DFT results

When cubic AuMnSb (F$\bar{4}$3m) is calculated with PBEsol (remark: not the ground state), the volumetric mass density is 9.740 g cm⁻³, the mean NN distance is 2.745 Å, the a is 6.340 Å and the ⟨d⟩ from the Au site to its 8 NNs is 2.745 Å. In the lab, AuMnSb (F-43m) shows a = 6.377 Å (C1_b half-Heusler, 298 K).
We ran PBEsol on Ga4As3 (R-3m) and found that its volumetric mass density is 6.327 g cm⁻³, its mean NN distance is 2.603 Å, its a is 3.791 Å, its c lattice constant is 31.85 Å and its mean first-shell distance ⟨R⟩ for the Ga site is 2.640 Å.
We ran LDA on a free-standing 2D crystal of molybdenum(IV) selenide (MoSe$_{2}$) (+2.25% biaxial strain in its plane) and found that its directional harmonic mean hole mass ⟨1/m$_{h}$*⟩⁻¹ is 2.529 m_e.
When CSi3 (P3m1) (+0.5% biaxial strain in the (0001) plane) is calculated with r2SCAN, the V/N is 14.9 Å^3/atom.
When trigonal Sn$_{2}$Sb$_{2}$O$_{5}$ (P$\bar{3}$m1) is calculated with r2SCAN+rVV10, the ΔE$_{f}$ is -0.84 eV per atom.
When rhombohedral indium gallium zinc oxide (InGaZnO$_{4}$) (R3m) (+2% uniaxial strain along [11-20], other dimensions held) is calculated with AM05, the computed lowest direct bandgap is 1.145 eV. As measured, unstrained InGaZnO4 (R-3m) has a band gap of 3.27 eV (powder, optical gap).
When tetragonal AlNdGe (I4$_{1}$md) is calculated with SevenNet-l3i5 (machine-learned potential), the ΔE$_{f}$ is -0.70 eV per atom.
When rhombohedral bismuth monotelluride (BiTe) (R$\bar{3}$m) (+1.5% biaxial strain in the (0001) plane) is calculated with PBEsol, the a is 4.852 Å, the c lattice constant is 9.401 Å, the volumetric mass density is 8.749 g cm⁻³, the mean NN distance is 3.210 Å, the smallest first-neighbour distance of tellurium is 3.210 Å and the maximum first-shell Te–neighbour separation r$_{max}$ is 3.210 Å. Experiment gives unstrained BiTe (tsumoite, hexagonal, P-3m1) a density of 8.16 g/cm³.
When orthorhombic Au$_{2}$GeP$_{2}$ (Cmcm) (on the lattice of Au2PbP2) is calculated with PBE, the mean NN distance is 2.377 Å and the ⟨d⟩ from the Ge site to its 9 NNs is 3.283 Å.
We ran r2SCAN+D3(BJ) on trigonal ZrHf$_{2}$S$_{3}$Se$_{3}$ (P3m1) (-0.75% biaxial strain in the (0001) plane) and found that its average electron effective mass is 0.46 m_e.
When rhombohedral Zn$_{7}$S$_{4}$Se$_{3}$ (R3m) is calculated with mBJ, the average electron effective mass is 0.24 m_e.
We ran PBE on a free-standing 2D crystal of boron monophosphide (BP) and found that its computed band gap is 0.88 eV.